Calculated properties

Q: What does HSE06@PBE give for Hf1 O4 Zr1 [No. 7]?
A: The calculated direct band gap is 6.197 eV.

Task: estimate the PBEsol result for Fe1 Mn1 Pd2 [No. 47].
Answer: N(E) within ~0.4 eV of E$_F$ 0.737 states/eV per atom and maximum spin magnetic moment on a single atom 3.547 μB

Q: What does PBEsol give for Ba1 Ca1 O6 Zr2 [No. 123] (lattice fixed to that of SrCaZr$_2$O$_6$)?
A: The calculated energy band gap is 3.11 eV.

Task: estimate the PBEsol result for Ba1 O6 Ru2 Sr1 [No. 123] (biaxially strained by -1% in the (001) plane).
Answer: N(E) within ~0.2 eV of E$_F$ 0.541 states/eV per atom, spin polarisation near the Fermi level 6.53 %, maximum spin magnetic moment on a single atom 1.086 μB and mean in-plane stress (negative in compression) -3.756 GPa

Q: What does LDA give for a freestanding sheet of O1 Pb1?
A: The EA is 2.31 eV.

Task: estimate the PBEsol result for BaMn2As2 [I4/mmm] (+2% biaxial strain in the (110) plane).
Answer: calculated energy band gap 0.00 eV
In the lab, unstrained BaMn2As2 (I4/mmm) shows a band gap of 0.86 eV (single crystal, infrared transmission).

Q: What does MS2 give for marcasite-type FeSe2 [Pnnm] (remark: doubtful: it includes the strain energy of another functional's geometry)?
A: The formation enthalpy is -0.51 eV per atom.
In experiments on it, the formation enthalpy is -108.7 kJ/mol (powder, 298.15 K, assessed thermochemical data).

Task: estimate the PET-OMAD-S (machine-learned potential) result for cubic BP (biaxially strained by -3% in the (111) plane).
Answer: strain energy 27.86 meV/atom and mean in-plane stress (negative in compression) -13.51 GPa

Q: What does PBEsol give for Cu1 Mn1 Rb1 S2 [No. 119] (biaxially strained by -3% in the (001) plane)?
A: The magnetic moment per atom is 1.00 μ_B/atom.

Task: estimate the PBEsol result for Ge3 Sb8 Si3 [No. 6].
Answer: crystal density 4.742 g/cm^3, average distance from each atom to its closest neighbor 2.652 Å, a-axis length 10.86 Å, b 4.368 Å, c-axis length 10.87 Å and lattice parameter β (conventional cell) 120.0 degrees

Q: What does mBJ give for O6 Si2 Sn1 [No. 5] (remark: doubtful)?
A: The reciprocal of the direction-averaged inverse hole effective mass is 3.663 m₀.

Q: What does SevenNet-l3i5 (machine-learned potential) give for Ni1 Pd1 [No. 74]?
A: The formation enthalpy is 0.05 eV per atom.

Task: estimate the r2SCAN result for Si1 Sn1 [No. 119].
Answer: calculated energy band gap 0.00 eV

Task: estimate the PBEsol result for Ge1 Mn1 Na2 S4 [No. 121] ((110) in-plane biaxial strain of -3.6%, no out-of-plane cell relaxation).
Answer: calculated energy band gap 1.27 eV

Q: What does PBE give for a freestanding sheet of Bi1 In1 Se3 (+0.8% equibiaxial in-plane strain) (remark: doubtful)?
A: The ionization potential is 6.13 eV.

Task: estimate the PBEsol result for Ge2 O6 Sn1 [No. 5] (biaxially strained by +2% in the (010) plane).
Answer: a-axis length 9.278 Å, b 4.870 Å, c-axis length 5.997 Å, crystal density 4.411 g/cm^3, longest O–X distance (X = first-shell neighbor) 1.954 Å and out-of-plane strain ε$_⊥$ for the (010) orientation -1.344 %